Simulation summary

With rSCAN, we obtain for PtTi2ZrSi4 [Pm] a density of states within about 0.2 eV of the Fermi level of 0.539 states/eV per atom.

With PET-OMAD-S (machine-learned potential), we obtain for Sc4AlN5 [R-3m] a shear modulus (Hill average) of 154.5 GPa, a Young's modulus (Hill average) of 371.6 GPa, an elastic constant C11 of 427.8 GPa, an elastic constant C12 of 104.5 GPa, an elastic constant C13 of 93.50 GPa and an elastic constant C33 of 437.4 GPa.

With LDA, we obtain for zinc-blende gallium(III) antimonide [F-43m] (-1.5% [111] uniaxial strain) an energy relative to the unstrained cell of 2.119 meV/atom and a uniaxial stress, positive in tension of -1.530 GPa.

With PBEsol+D3, we obtain for Li6S2HI [C2] (under biaxial strain of +1.5% in the (001) plane) a volume of 17.5 Å³/atom.

With mBJ, we obtain for Sr2HfZrO6 [Fm-3m] (at 15 GPa) a calculated smallest direct gap of 4.952 eV.

With LDA, we obtain for AlW4Nb2Ta [P4/mmm] (under biaxial strain of +3.6% in the (110) plane) a density of states within about 0.2 eV of the Fermi level of 0.948 states/eV per atom.

Calculations on beta-bismuth(I) iodide with HSE06@PBE yield a calculated smallest direct gap of 1.138 eV. Experimentally, it has a band gap of 0.14 eV (ARPES on cleaved).

With LDA, we obtain for GeSi2N4 [P21/m] (under biaxial strain of +2% in the (001) plane, other dimensions fixed) (remark: doubtful) an electron effective mass of 0.44 m_e.

Calculations on SnWS4 [P-6m2] with r2SCAN+rVV10 yield a volume of 20.2 Å³/atom.

Calculations on ordered Ba0.5Sr0.5MnO3 [P-6m2] (opposite spins on successive (0001) layers) with r2SCAN yield a volume of 13.1 Å³/atom.

Calculations on ordered Al0.5Ga0.5As [P3m1] with PBE (remark: without LO-TO splitting) yield a highest zone-center phonon of 357 cm-1.

With PBEsol, we obtain for Pb3O2S [P-3m1] a formation energy of -0.81 eV/atom.